| Formula | Space group | System | Theory | Remark | Result | expt. |
|---|---|---|---|---|---|---|
| MgCdGe2P4 | I-4 | Se substituting for P, 1 in 16 | HSE06 hybrid DFT | - | computed maximum bandgap in the neighbourhood of the Fermi energy 1.441 eV; computed energy gap between occupied and unoccupied states 0.000 eV | - |
| CaO4Y2 | Fd-3m, No. 227 | - | SevenNet-0 (machine-learned potential) | - | formation energy -3.38 eV per atom | - |
| Cd3KLiO4 | Cm, No. 8 | mercury atom occupying a cadmium lattice site (HgCd) (site 2 of 3), with 6.67% mercury | HSE06 hybrid DFT | - | lattice parameter a 11.86 Å; lattice parameter b 3.617 Å; c 8.616 Å; mean dopant–neighbour distance over the 4 closest atoms 2.270 Å; volume change per atom 0.372 % | - |
| matlockite-type calcium hydride chloride | - | neutral missing hydrogen atom (VH), supercell of 48 atoms | DFT (PBEsol) | - | computed maximum bandgap in the neighbourhood of the Fermi energy 2.856 eV; computed energy gap between occupied and unoccupied states 0.734 eV | - |
| Co5NiPt2 | R3m, No. 160 | - | r2SCAN meta-GGA | - | lattice parameter a 2.605 Å; c 50.08 Å | - |
| TaW3S4Se4 | Pmm2 | neutral Se vacancy (next to 3 W), 24-atom cell, from the pure elements | revTPSS | doubtful: it includes the strain energy of another functional's geometry | energy of formation 3.40 eV | - |
| ordered W0.2Mo0.8S0.8Se1.2 | - | antimony atom occupying a selenium lattice site (SbSe) (site 1 of 6) in a sheet, 1 in every 12 substituted | r2SCAN meta-GGA | - | computed maximum bandgap in the neighbourhood of the Fermi energy 1.261 eV; computed energy gap between occupied and unoccupied states 0.213 eV | - |
| AlGa2In3N6 | P2, No. 3 | oxygen atom occupying a nitrogen lattice site (ON) (next to 2 Ga and 2 In), 1 in every 12 substituted | r2SCAN meta-GGA | - | computed maximum bandgap in the neighbourhood of the Fermi energy 0.894 eV; computed energy gap between occupied and unoccupied states 0.000 eV | - |
| InBi3S2SeTe3 | Imm2 | - | DFT (PBEsol) | doubtful: the cell and its end members may not have kept one structure | alloy formation enthalpy from the Imm2 parent compounds In4S2SeTe3 and Bi4S2SeTe3 -3.112 meV atom⁻¹ | - |
| spinel MgO4V2 | - | - | PBEsol+DMFT | not the ground state | largest long-lived d-shell local moment in the paramagnetic state 1.923 Bohr magnetons; largest instantaneous d-shell magnetic moment 2.139 Bohr magnetons | - |
| RuCoCu | P-3m1 | - | SevenNet-0 (machine-learned potential) | - | Hill shear modulus 39.40 GPa; Young's modulus E in the Hill approximation 110.8 GPa; elastic stiffness c11 317.5 GPa; elastic stiffness c12 205.7 GPa; elastic stiffness c13 118.4 GPa; elastic stiffness c33 272.9 GPa | - |
| AgNCO | P21/m | H substituting for O, 1 in 8 | HSE06+D3(BJ) | - | computed maximum bandgap in the neighbourhood of the Fermi energy 2.402 eV; computed energy gap between occupied and unoccupied states 0.000 eV | - |
| Br2Sr2Te | P-3m1, No. 164 | selenium atom occupying a bromine lattice site (SeBr), 1 in every 12 substituted | rev-vdW-DF2 | - | total magnetic moment per cell 1 Bohr magnetons; maximum site-projected spin moment 0.355 Bohr magnetons | - |
| HgSnBi2 | Fm-3m | - | PET-OMAD-S (machine-learned potential) | - | lowest zone-center optical phonon frequency (negative if imaginary) 52.81 cm-1 | - |
| iron digermanide | - | (100)-oriented film, roughly 9 Å in thickness, outermost Ge sites occupied by Sn | HSE06 hybrid DFT | - | DOS within ~0.2 eV of EF 0.323 states/eV per atom; spin polarisation of the electronic states near the Fermi level -11.15 %; maximum site-projected spin moment 2.600 Bohr magnetons | - |
| BiTlF6 | R-3 | - | r2SCAN meta-GGA | - | lattice parameter a 5.407 Å; c 16.12 Å | - |
| AlSc2Zn | P4/mmm, No. 123 | - | WC | - | DOS within ~0.2 eV of EF 0.643 states/eV per atom; average band velocity magnitude at EF 3.418 10⁵ m/s | - |
| CoCu5Sn6 | R-3 | (11-20) surface, 10.6 Å film | PET-OMat-S (machine-learned potential) | - | surface energy σ 0.78 J m-2 | - |
| BaPdO3 | P63mc | - | DFT (PBEsol) | - | lowest zone-center optical phonon frequency (negative if imaginary) 82.32 cm-1 | - |
| FeZr3 | Cmcm, No. 63 | (100) face, film thickness 8.1 Å | HSE06 hybrid DFT | - | net magnetic moment μ 0.21 μB per atom | - |
| SrScAgTe3 | P21/m | (001) surface, 9.5 Å film | HISS+SOC | - | E_vac − E_CBM 3.72 eV | - |
| ordered IrSbTe0.5S0.5 | P2_1, No. 4 | - | DFT (PBEsol) | - | direction-averaged hole mass mh (harmonic mean) 0.327 m0; alloy formation enthalpy from the P213 parent compounds IrSbTe and IrSbS 67.92 meV atom⁻¹ | - |
| chromium gallium carbide | R3m, No. 160 | - | OFR2 | doubtful: it includes the strain energy of another functional's geometry | formation energy -0.12 eV per atom | - |
| IrMo2Rh | Pmm2, No. 25 | neutral missing molybdenum atom (VMo) (site 2 of 2), supercell of 32 atoms | optPBE-vdW | - | DOS within ~0.4 eV of EF 0.858 states/eV per atom | - |
| monoclinic double perovskite strontium cobalt tungstate | - | - | DFT (PBEsol) | - | lattice parameter a 5.565 Å; lattice parameter b 5.537 Å; c 9.606 Å | a = 5.613 Å (2 K, neutron powder diffraction, on the paper's own axes) |
| Ir4Rh5 | I4/mmm, No. 139 | neutral oxygen interstitial defect (O_i), supercell of 27 atoms | DFT (PBEsol) | - | DOS within ~0.4 eV of EF 1.216 states/eV per atom | - |
| Pd2Si2Sr | I4/mmm, No. 139 | (100) face, film thickness 4.3 Å | r²SCAN+SOC | doubtful | DOS within ~0.2 eV of EF 0.632 states/eV per atom | - |
| WMo2Se3Te3 | Cm | sheet, 1 layer | vdW-DF-cx | doubtful | E_vac − E_CBM 3.57 eV | - |
| AlO6ScY2 | C2/m, No. 12 | - | mBEEF | - | computed maximum bandgap in the neighbourhood of the Fermi energy 5.000 eV; computed energy gap between occupied and unoccupied states 5.000 eV | - |
| anatase (titania) | - | (101) face, film thickness 3.5 Å | DFT (PBEsol) | - | E_vac − E_CBM 4.72 eV | TiO2 (anatase, I41/amd): electron affinity = 4.1 eV (conduction band minimum relative to vacuum) |
| ordered Hf0.5Zr0.5VSe4 | C2/m, No. 12 | two-dimensional crystal, 2 ML | r²SCAN+D3(BJ) | - | DOS within ~0.2 eV of EF 0.285 states/eV per atom; spin polarisation of the electronic states near the Fermi level 63.21 %; maximum site-projected spin moment 1.439 Bohr magnetons | - |
| CsHO | Pnma, No. 62 | (100) face, film thickness 8.8 Å | HISS | - | computed direct gap Eg,dir 4.677 eV | - |